First-principles data

Task: estimate the rSCAN result for MoAl intermetallic in Cmmm (using the NbAl cell parameters).
Answer: density of states within about 0.2 eV of the Fermi level 0.803 states/eV per atom and mean Fermi velocity 5.664 10⁵ m/s

Q: What does LDA give for Ta₅Cr intermetallic in P-3m1?
A: The density of states within about 0.2 eV of the Fermi level is 1.199 states/eV per atom.

Q: What does HSEsol give for indium gallium telluride (InGaTe₂) in P4/mmm (under an applied pressure of 3 GPa)?
A: The density of states within about 0.2 eV of the Fermi level is 0.368 states/eV per atom.

Q: What does HSE06 give for zirconium ruthenium silicide (ZrRuSi₂) in R-3m?
A: The elastic constant C13 is 98.98 GPa, the elastic constant C33 is 254.5 GPa, the elastic constant C44 is 80.52 GPa, the Poisson's ratio (Hill average) is 0.314, the longitudinal speed of sound in a polycrystal is 6.566 km/s and the transverse speed of sound in a polycrystal is 3.422 km/s.

Task: estimate the PET-MAD-S 1.6 (machine-learned potential) result for Ti₂NbC₂Si in P-6m2.
Answer: lowest optical phonon at the zone centre (negative if imaginary) 88.24 cm⁻¹

Q: What does r2SCAN give for magnesium mercury zinc selenide (Mg₂HgZn₂Se₅) in I-4m2 (under an applied pressure of 1 GPa) (remark: without LO-TO splitting)?
A: The highest zone-center phonon frequency is 341 cm⁻¹.

Q: What does SevenNet-l3i5 (machine-learned potential) give for MoRu3Al2 in P4/mmm (remark: without LO-TO splitting)?
A: The highest zone-center phonon frequency is 342 cm⁻¹.

Task: estimate the optB86b-vdW result for Sc₂CoRu₂Ir intermetallic in C2/m (remark: doubtful: it includes the strain energy of another functional's geometry).
Answer: formation energy -0.49 eV per atom

Q: What does PBEsol give for TaMo5 in P-3m1?
A: The elastic constant C33 is 404.0 GPa, the elastic constant C44 is 136.6 GPa, the Drude plasma energy (mean over directions) is 7.732 eV, the Drude plasma energy (in the basal plane) is 7.667 eV, the Drude plasma energy (along c) is 7.861 eV and the resistivity times mean free path, ρλ (mean over directions) is 7.258 10⁻¹⁶ Ω m².

Task: estimate the PBEsol result for yttrium gold sulfide (YAuS₂) in R-3m.
Answer: formation energy -1.29 eV per atom

Task: estimate the HSE06 result for ScPt₂Zn₃ intermetallic in P6/mmm (remark: without LO-TO splitting).
Answer: highest zone-center phonon frequency 291 cm⁻¹

Task: estimate the HSE06+BSE result for gallium aluminum nitride (GaAl₂N₃) in Imm2 (-0.75% [001] uniaxial strain).
Answer: refractive index at 589 nm with excitons 2.325
Measurements on GaAl2N3 (alloy, P63mc) find a refractive index of 2.211 (film, along c, prism coupling at 632.8 nm).